Simulation summary

| formula | symmetry | system | method | remark | result | observed |
|---|---|---|---|---|---|---|
| titanium molybdenum platinum silicide (Ti₂MoPtSi₄) | Pm, #6 | at 4 GPa | GGA-PBEsol | - | maximum first-shell bond length around silicon 2.800 angstrom; volumetric strain -2.363 % | - |
| ZrSi₂O₆ | C2, #5 | +2% uniaxial strain along [100] | RPBE | doubtful | me* 1.22 m₀ | - |
| LuTaO4 | P-4m2 | - | r²SCAN | doubtful | me* 0.74 m₀ | - |
| MoAl₂ intermetallic | P4/mmm, #123 | +1.5% biaxial strain in the (001) plane | PET-OMat-S (machine-learned potential) | without LO-TO splitting | highest Γ-point phonon frequency 360 cm^-1 | - |
| tin(IV) oxide | P4₂/nmc, #137 | - | HSE06@PBE | - | calculated band-gap energy 2.1 eV | SnO2 (P42/mnm): band gap 3.6 eV (n-type) |
| Ni2AlSb | P4mm | - | MACE-MPA-0 (machine-learned potential) | without LO-TO splitting | highest Γ-point phonon frequency 281 cm^-1 | - |
| wurtzite aluminium nitride | - | +3.6% biaxial strain in the (0001) plane, other dimensions held | PBE+D4 | without LO-TO splitting | highest Γ-point phonon frequency 682 cm^-1 | AlN (F-43m): highest zone-centre phonon 646 cm⁻¹ (film, infrared spectroscopic ellipsometry) |
| tin platinum selenide (Sn₃PtSe₈) | C2/m, #12 | - | rev-vdW-DF2 | - | volume 25 Å^3/atom | - |
| Cs₄SnPCl₃ | P6̄m2, #187 | - | PET-MAD-S 1.6 (machine-learned potential) | - | volume 47 Å^3/atom | - |
| cesium rubidium manganese chloride (CsRbMnCl₄) | I4mm, #107 | spins alternating (001) planes | GGA-PBE | - | magnetization M 0.0 μB per atom | - |
| hafnium zirconium titanium oxide (HfZr₂TiO₈) | I4̄, #82 | +2% uniaxial strain along [110], other dimensions held | GGA-PBEsol | - | average nearest-neighbor distance ⟨dNN⟩ 1.983 angstrom; shortest Hf–neighbor distance in the first coordination shell 2.050 angstrom; maximum first-shell bond length around hafnium 2.063 angstrom | - |
| YZrNO2 | Pmma | - | rSCAN | - | me* 0.47 m₀ | - |
| Y2GeSiO7 | Cm | - | r²SCAN | doubtful | orientationally averaged effective hole mass (harmonic average) 3.073 m₀ | - |
| NiAs-type MgTe | P63/mmc | -1% biaxial strain in the (10-10) plane | BLYP | - | me* 0.27 m₀ | - |
| YAuCu₄ intermetallic | F4̄3m, #216 | +4.5% biaxial strain in the (001) plane | GGA-PBE | - | volume 16 Å^3/atom | - |
| Mn2Co4GaSn | R-3m | - | GGA-PBE | - | magnetization M 1.1 μB per atom | - |
| bct elemental tin | I4/mmm, #139 | started as I4/mmm | optB88-vdW | doubtful: it includes the strain energy of another functional's geometry | total energy relative to the beta-tin structure 39.51 meV atom⁻¹ | - |
| NbCr4MoC6 | P-6m2 | on the lattice of NbW4MoC6 | GGA-PBEsol | - | average nearest-neighbor distance ⟨dNN⟩ 2.165 angstrom; average Cr-site bond length (6 nearest neighbors) 2.153 angstrom | - |
| YAlTaNbO₈ | P2, #3 | - | HSEsol | - | calculated minimum direct energy gap 5.000 eV | - |
| Ag₃Cu₃Al₂ intermetallic | R3̄m, #166 | -3.6% biaxial strain in the (0001) plane, other dimensions held | GGA-PBEsol | - | average nearest-neighbor distance ⟨dNN⟩ 2.509 angstrom; shortest Cu–neighbor distance in the first coordination shell 2.469 angstrom; maximum first-shell bond length around copper 3.134 angstrom | - |
| beta-tritin tetranitride | - | - | DFT-LDA | - | formation energy per atom 0.0 eV per atom | - |
| lead hafnium titanium oxide (Pb₂HfTiO₆) | Pmm2, #25 | - | PBE+U | - | me* 0.33 m₀ | - |
| cadmium iron oxide (CdFeO₂) | P4/mmm, #123 | on the lattice of MgCdO2 | PET-OMat-S (machine-learned potential) | - | bulk modulus K 149 GPa | - |
| gold | Fm3̄m, #225 | - | GGA-PBE | - | bulk modulus K 138 GPa | bulk modulus 172 GPa |